DFT results

A sheet of TiSSe (space group P-3m1) (1 layer) was studied in DFT (LDA) (remark: doubtful: it includes the strain energy of another functional's geometry), where its energy of cleavage equals 0.25 J/m2. Ta$_{2}$Mo (space group Fmmm) was studied in EAM (force field), where its bulk modulus K equals 216 GPa. the Cs$_{2}$TaCl$_{6}$ (111) surface (space group Fm-3m) (18.4 Å film) was studied in DFT-r2SCAN, where its DOS near E$_{F}$ (about ±0.2 eV) equals 1.036 states/eV per atom. Within PET-OMat-S (machine-learned potential), a neutral missing ruthenium atom in MoRu (space group P-6m2) (under +1.2% of biaxial strain in the (0001) plane, 36-atom cell, Mo-rich) is found to have an E$_{f}$ of 2.73 eV. A neutral missing oxygen atom (site 1 of 3) in Mg$_{2}$Zn$_{3}$O$_{5}$ (space group Imm2) (30-atom cell, from the pure elements) was studied in MACE-MPA-0 (machine-learned potential), where its E$_{f}$ equals 5.32 eV. Within DFT-PBEsol, Ru2CoRh3 (space group P3m1) is found to have a density ρ of 12.13 g/cc, a mean nearest-neighbour distance of 2.594 Å, a unit cell dimension a of 2.647 Å, a lattice parameter c of 12.86 Å, a mean Co–neighbor distance (12 nearest neighbors) of 2.602 Å and a mean Rh–neighbor distance (12 nearest neighbors) of 2.656 Å. YbZrSi$_{2}$ (space group Amm2) was studied in DFT-PBE, where its minimum optical phonon frequency ω$_{min}$ at the Γ point (imaginary modes negative) equals 125.2 1/cm. Sn$_{3}$Si$_{4}$Ge (space group R3) was studied in SevenNet-0 (machine-learned potential), where its polycrystalline transverse sound velocity equals 1.783 km s⁻¹ and its Debye temperature (elastic) equals 207.4 K. the β-Ge$_{3}$N$_{4}$ (0001) surface (space group P6$_{3}$/m) (4.7 Å film) was studied in PET-MAD-S 1.6 (machine-learned potential), where its γ$_{surf}$ equals 2.32 J/m2. Within PBE+D3(BJ), a sheet of NbMoReS6 (space group Cm) (2 layers) is found to have a hole effective mass m$_{h}$* harmonically averaged over directions of 1.229 m0. Ta$_{2}$NbC$_{3}$ (space group Immm) was studied in DFT-PBE, where its unit cell dimension a equals 3.164 Å, its b equals 4.479 Å, its lattice parameter c equals 9.502 Å, its density ρ equals 12.11 g/cc, its mean nearest-neighbour distance equals 2.232 Å and its closest atom–atom distance equals 2.229 Å. Within DFT-PBEsol, the tetragonal SrHfO$_{3}$ (100) surface (5.7 Å film) is found to have a valence band maximum below the vacuum level of 5.34 eV. Li2TaNbO6 (space group R3) was studied in DFT-PBEsol, where its cell volume per atom equals 10.5 Å^3/atom. Within rSCAN, a neutral antimony antisite on the gallium site (next to 4 Sb) in Ga$_{3}$AsSb$_{2}$ (space group I-4m2) (30-atom cell, from the pure elements) (remark: doubtful: it includes the strain energy of another functional's geometry) is found to have an E$_{f}$ of 2.28 eV. Y2O3 (space group Pbcn) was studied in DFT-r2SCAN, where its formation enthalpy equals -3.82 eV atom⁻¹. In the lab, Y2O3 (C) shows a formation enthalpy of -1905.3 kJ/mol (298 K). Ga$_{3}$PAs$_{2}$ (space group Imm2) was studied in HSE06@PBE, where its calculated minimum vertical band gap equals 1.719 eV. Within DFT-r2SCAN, the Mo (110) surface (13.4 Å film) is found to have a work function of 4.59 eV. In experiments on the (110) surface of Mo (Im-3m), the work function is 4.95 eV ((110) face). Within PBE+D3(BJ), a 2D sheet of Bi$_{2}$Sb$_{4}$Se$_{2}$Te$_{7}$ (space group C2/m) (1 layer) is found to have an energy of cleavage of 0.44 J/m2. LaRu$_{3}$Si$_{2}$ (space group P6/mmm) was studied in DFT-PBEsol, where its unit cell dimension a equals 5.639 Å and its lattice parameter c equals 3.559 Å. Experimentally, it has a = 5.676, c = 3.558 Å (powder XRD at room temperature). A barium atom occupying a cesium lattice site in Cs$_{2}$Hg$_{3}$S$_{4}$ (space group Ibam) (12.5% Ba) was studied in DFT-PBEsol, where its unit cell dimension a equals 6.297 Å, its lattice parameter c equals 14.10 Å, its average distance from the impurity site to the 6 nearest atoms equals 3.260 Å and its ΔV$_{atom}$/V$_{atom}$ equals -0.983 %. Within DFT-r2SCAN, a neutral hafnium antisite on the strontium site in a sheet of SrHfSe$_{6}$ (32-atom cell, from the pure elements) (remark: doubtful: it includes the strain energy of another functional's geometry) is found to have an E$_{f}$ of -0.56 eV. Within HSE06@PBE, AlGa2As3 (space group P3m1) is found to have a calculated bandgap energy of 1.54 eV. Within PET-OMat-S (machine-learned potential), a neutral carbon antisite on the chlorine site (site 1 of 2) in a sheet of Sc$_{4}$COCl$_{4}$ (20-atom cell, from the pure elements) is found to have an E$_{f}$ of 5.05 eV. Within DFT (LDA), AlInGa6N8 (space group Cm) (remark: doubtful: it includes the strain energy of another functional's geometry) is found to have an energy relative to the composition-weighted average of InGa$_{3}$N$_{4}$ and AlGa$_{3}$N$_{4}$ in their Cm forms of 2.930 meV per atom. Within DFT-PBEsol, AlMo (space group P2/m) is found to have a mean Al–neighbor distance (8 nearest neighbors) of 2.700 Å. Within PBE+D3(BJ), a sheet of Sn3SSe5 (space group R3) (2 layers) (remark: doubtful) is found to have a valence band maximum below the vacuum level of 6.08 eV. Within DFT-HSE06, the (100) surface of tetragonal SrTiO3 (space group I4/mcm) (5.6 Å film) is found to have a calculated bandgap energy of 4.66 eV. Experimentally, bulk SrTiO3 (I4/mcm) has a band gap of 3.2 eV (single crystal, 4.2 K, spectroscopic ellipsometry). Ag$_{2}$CuSn (space group Pmn2$_{1}$) was studied in DFT (LDA) (remark: doubtful: it includes the strain energy of another functional's geometry), where its formation enthalpy equals 0.05 eV atom⁻¹. Within DFT-PBEsol, Ba$_{2}$H$_{3}$NO$_{6}$ (space group P-62m) is found to have a density ρ of 4.165 g/cc, a mean nearest-neighbour distance of 1.371 Å, a unit cell dimension a of 6.891 Å, a lattice parameter c of 3.758 Å and a mean Ba–neighbor distance (15 nearest neighbors) of 2.911 Å. Measurements on Ba2H3NO6 (P-62m) find a = 6.907, c = 3.803 Å (single crystal, single-crystal X-ray diffraction). Within DFT (LDA), the Cd$_{2}$SeTe (11-20) surface (space group P3m1) (4.4 Å film) is found to have a CBM depth below vacuum of 3.74 eV. Within SCAN, the CuPt-ordered Ga$_{2}$PAs (11-20) surface (5.9 Å film) is found to have a CBM depth below vacuum of 4.94 eV. Within DFT-PBEsol, ScGa$_{2}$Al$_{3}$N$_{6}$ (space group Cm) is found to have a hole effective mass m$_{h}$* harmonically averaged over directions of 2.917 m0, a modulus of rigidity (Hill average) of 85.82 GPa, an aggregate Young's modulus Y (VRH) of 222.8 GPa, a maximum zone-centre vibrational frequency of the computational cell of 691.0 1/cm, an energy relative to the composition-weighted average of GaAlN$_{2}$ and ScAlN$_{2}$ in their R3m forms of 13.38 meV per atom and a ν$_{H}$ of 0.298.